PBE gives Sc<sub>2</sub>In [P6<sub>3</sub>/mmc] a lattice constant a of 5.061 Å and a lattice constant c of 6.295 Å. Measurements on Sc2In (P63/mmc) find a = 5.05, c = 6.3 Å (powder).
WC gives a neutral Al-on-Co antisite in CoAl2O4 [Fd-3m] (56-atom cell, from the pure elements) (remark: doubtful: it includes the strain energy of another functional's geometry) a formation energy of -3.89 eV.
r2SCAN predicts that the IrTe<sub>2</sub>(001) surface [C2/m] (9.0-Å-thick slab) has a work function of 4.60 eV. Experiment gives IrTe2 (P-3m1) a work function of 5.3 eV (single crystal, (001) face, 298 K, photoemission secondary-electron edge).
SCAN gives the MoWSi<sub>4</sub>(100) surface [Cmmm] (9.0-Å-thick slab) a density of states within about 0.2 eV of the Fermi level of 0.409 states/eV per atom.
PBE predicts that V<sub>Hg</sub><sup>×</sup> (site 1 of 3) in MgHg<sub>3</sub>ZnTe<sub>5</sub> [Imm2] (30-site supercell, all Δμ = 0 relative to the elemental phases) (remark: doubtful: it includes the strain energy of another functional's geometry) has a formation energy of 1.61 eV.
PBEsol gives MoCrC<sub>2</sub> [P-3m1] a volume of 9.3 Å³ per atom.
LDA predicts that CsKH<sub>2</sub>F<sub>4</sub> [I422] has a volume of 14.8 Å³ per atom.
PET-MAD-S 1.6+D3(BJ) (machine-learned potential) predicts that the In<sub>2</sub>GaSbAs<sub>2</sub>(11-20) surface [P3m1] (4.4-Å-thick slab) has a surface energy of 0.59 J/m².
PBEsol gives a sheet of Pb2Sn2SeS3 a calculated band gap of 1.28 eV.
PBE predicts that V<sub>Br</sub><sup>×</sup> in PbSbO<sub>2</sub>Br [I4mm] (25-atom host supercell) has a mean outward shift of the defect site's first shell of neighbours of 0.025 Å and a largest shift of a host atom of 0.104 Å.
SevenNet-0 (machine-learned potential) predicts that CsRbSnBrCl<sub>5</sub> [Imm2] has a formation energy of -1.56 eV per atom.
PBE+D3(BJ) gives AgGaBr4 [C2/m] a volume of 26.8 Å³ per atom.
PBEsol gives the (110) surface of NiCuAl2 [P4/mmm] (6.1 Å film) a surface energy of 1.52 J/m².
PBE+D3(BJ) predicts that α-quartz GeO<sub>2</sub> has a volume of 13.5 Å³ per atom. As measured, it has a volume of 13.53 Å³/atom (diffraction).
r2SCAN predicts that CuNiSe<sub>2</sub> [P3m1] has a volume of 18.5 Å³ per atom.
PBEsol gives the Nb<sub>2</sub>O<sub>5</sub>(010) surface [Pmmn] (19.3-Å-thick slab) an ionization potential of 5.73 eV. Experimentally, Nb2O5 (phase not stated) has an ionisation energy of 7.79 eV.
RPBE gives a neutral Sn vacancy in SiSn [F-43m] (32-atom cell, Sn-rich) (remark: doubtful: it includes the strain energy of another functional's geometry) a formation energy of 2.74 eV.
optB88-vdW gives the CdO(110) surface [F-43m] (10.9-Å-thick slab) an electron affinity of 5.50 eV.
PBEsol gives the rutile VO<sub>2</sub>(001) surface (4.2-Å-thick slab) a surface energy of 1.64 J/m².
PBE predicts that the Mg<sub>5</sub>ZnO<sub>6</sub>(100) surface [C2/m] (6.4-Å-thick slab) has an electron affinity of 2.15 eV.
PBE gives MgCdZnO<sub>3</sub> [P-3m1] an elastic constant C13 of 93.88 GPa, an elastic constant C33 of 266.6 GPa, an elastic constant C44 of 55.61 GPa and a Poisson's ratio (Hill average) of 0.322.
PBEsol gives O substituting for N (site 1 of 2) in B3N2P [P3m1] (5.56% O) a lattice constant a of 2.764 Å, a lattice constant c of 6.948 Å, a mean distance from the doped site to its 4 nearest neighbours of 1.794 Å and a change in volume per atom of 0.558 %.
r2SCAN predicts that Al<sub>Sn</sub> in AgSn<sub>2</sub> [Fm-3m] (1 of 16 replaced) has a lattice constant a of 6.703 Å, a mean distance from the doped site to its 4 nearest neighbours of 2.773 Å and a change in volume per atom of -1.612 %.
rVV10 predicts that P substituting for S (site 3 of 4) in NbMoS4 [Cm] (1 in 24) has a density of states within about 0.4 eV of the Fermi level of 0.557 states/eV per atom.